Calculated properties

Formula & Space group & System & Theory & Remark & Result & experiment \\
\hline
TaCuCoAl & P4mm & - & PBEsol & - & formation energy from the elements -0.27 eV per atom & - \\
ScInN2 & P-3m1 & - & PET-MAD-S 1.6 (machine-learned potential) & - & Hill-averaged shear modulus G$_H$ 126.9 GPa; VRH-averaged elastic modulus E 313.0 GPa; largest normal-mode wavenumber at the simulation cell's Brillouin-zone center 633.3 cm⁻¹; relative energy E$_{rel}$ (reference: P3m1 ordering) -3.009 meV per atom; polycrystalline Poisson's ratio ν (Hill average) 0.233; longitudinal acoustic velocity (polycrystalline average) 7.461 km s⁻¹ & - \\
Sb$_2$SeTe$_2$ & - & sheet, -0.5% biaxial strain in its plane & HSE06@PBE & - & VBM depth below vacuum 5.11 eV & - \\
TiWO$_5$ & Pm & -1% biaxial strain in the (001) plane & optB88-vdW & - & harmonic mean of the directional hole effective masses 1.841 m₀ & - \\
SrMn$_2$O$_3$ & Cmmm & - & PBEsol & - & magnetization M 1.22 μB per atom & - \\
CuSbCl$_4$ & C2/m & - & PET-OMAD-S+D3(BJ) (machine-learned potential) & without LO-TO splitting & maximum zone-center phonon frequency (no LO-TO splitting) 253 cm⁻¹ & - \\
RuCoNiSi6 & P3m1 & -1.5% biaxial strain in the (0001) plane & LDA & - & near-Fermi-level density of states (DOS, window half-width ≈ 0.2 eV) 0.376 states/eV per atom & - \\
CuZnSn4O10 & Amm2 & - & PBEsol+U & - & average electron effective mass 0.23 m₀ & - \\
AuSn$_8$Sb & C222 & - & PBE & doubtful: the k-mesh, or the interpolation on it, may be too coarse & near-Fermi-level density of states (DOS, window half-width ≈ 0.2 eV) 0.547 states/eV per atom & - \\
Ti$_2$SiGe & C2/m & - & r²SCAN & - & near-Fermi-level density of states (DOS, window half-width ≈ 0.2 eV) 0.535 states/eV per atom; average Fermi velocity 3.791 10⁵ m/s & - \\
B1 AlN & - & - & PBE & - & S-wave velocity of the polycrystalline material 7.373 km s⁻¹; Debye temperature from elastic constants 1187 K & AlN (P63mc): transverse speed of sound = 6.4 km/s (from the single-crystal elastic constants); AlN (wurtzite, P63mc): Debye temperature = 1150 K \\
Ti$_4$C$_3$N & R$\bar{3}$m & +0.75% biaxial strain in the (0001) plane & rSCAN & - & near-Fermi-level density of states (DOS, window half-width ≈ 0.2 eV) 0.192 states/eV per atom & - \\
HfSnSe$_2$Te$_2$ & - & sheet, -0.5% biaxial strain in its plane & PBEsol & - & near-Fermi-level density of states (DOS, window half-width ≈ 0.2 eV) 0.248 states/eV per atom; strain energy 0.521 meV per atom; avg. in-plane σ$_{2D}$ (tension > 0) -0.350 N/m & - \\
Sc$_2$GaN$_3$ & P$\bar{3}$m1 & -2.4% uniaxial strain along [11-20], other dimensions held & PBEsol & - & strain energy 8.727 meV per atom; uniaxial tensile stress (negative in compression) -10.97 GPa & - \\
ZnZr$_2$ & I4/mmm & - & LDA & - & formation energy from the elements -0.16 eV per atom & - \\
CSi$_9$ & Imm2 & - & PET-OMat-S (machine-learned potential) & - & Debye temperature from elastic constants 655.8 K & - \\
Al5PAs2Sb2 & R3m & - & PBEsol & - & formation energy from the elements -0.28 eV per atom & - \\
LaScB$_2$Se$_6$ & R$\bar{3}$ & - & r²SCAN & - & mean atomic volume 25.5 Å3/atom & - \\
W$_4$Mo$_3$N$_7$ & P$\bar{6}$m2 & - & PBEsol & - & near-Fermi-level density of states (DOS, window half-width ≈ 0.4 eV) 0.535 states/eV per atom & - \\
Sc$_2$VCo$_2$Si$_3$ & Cmcm & - & PBE & - & largest atomic spin magnetic moment 1.420 Bohr magnetons & - \\
Li$_3$AgV$_2$F$_{12}$ & P1 & - & PBE+U & - & formation energy from the elements -2.94 eV per atom & - \\
CrTaNbC$_3$ & Amm2 & no spin & RPBE & - & near-Fermi-level density of states (DOS, window half-width ≈ 0.4 eV) 0.683 states/eV per atom & - \\
HfSi5N8 & I-4 & - & GFN1-xTB (tight binding) & - & average electron effective mass 4.35 m₀ & - \\
Ga$_4$S$_3$Te$_3$ & Immm & at 2 GPa & LDA & - & near-Fermi-level density of states (DOS, window half-width ≈ 0.2 eV) 0.380 states/eV per atom & - \\